Calculated properties

* W2SSe3 (C2/m), sheet, 1 layer: DFT (LDA) calculated energy gap 1.64 eV
* Sn2ScBiSb2Te8, sheet: DFT-HSE06 (remark: doubtful: it includes the strain energy of another functional's geometry) enthalpy of mixing from the two-dimensional end members SnBiSbTe$_{4}$ and SnScSbTe$_{4}$ of the same structure type 2.215 meV atom⁻¹
* hexagonal Pt$_{2}$Sn$_{3}$ (P6$_{3}$/mmc, no. 194), Bi replacing Sn (6-fold site), with 5.56% bismuth: DFT-r2SCAN density of electronic states g(E) within roughly 0.4 eV on either side of the Fermi level 0.299 states/eV per atom
* monoclinic Ni$_{3}$PtSi$_{4}$ (Pm, no. 6): DFT-r2SCAN a-axis lattice constant 5.226 angstrom, unit-cell parameter b 3.413 angstrom, c-axis lattice parameter 5.706 angstrom
* ScTaC2 (R-3m), Si substituting for C, 1 in 14: MACE-MPA-0 (machine-learned potential) substitution energy 2.82 eV
* cubic KLaHfTiO$_{6}$ (F-43m, no. 216): DFT-PBE atomic volume 13.1 Å^3/atom
* BeSnP2 (I-42d), (110) surface, 5.7 Å film: r²SCAN+D3(BJ) surface formation energy 1.21 J/m2
* α-PbO2-type GeO2 (Pbcn), (100) surface, 6.6 Å film: DFT-PBE calculated lowest direct band-gap energy E$_{dir}$ 2.048 eV; vs lab value: bulk GeO2 (rutile, P42/mnm): band gap 4.68 eV (10 K, optical absorption)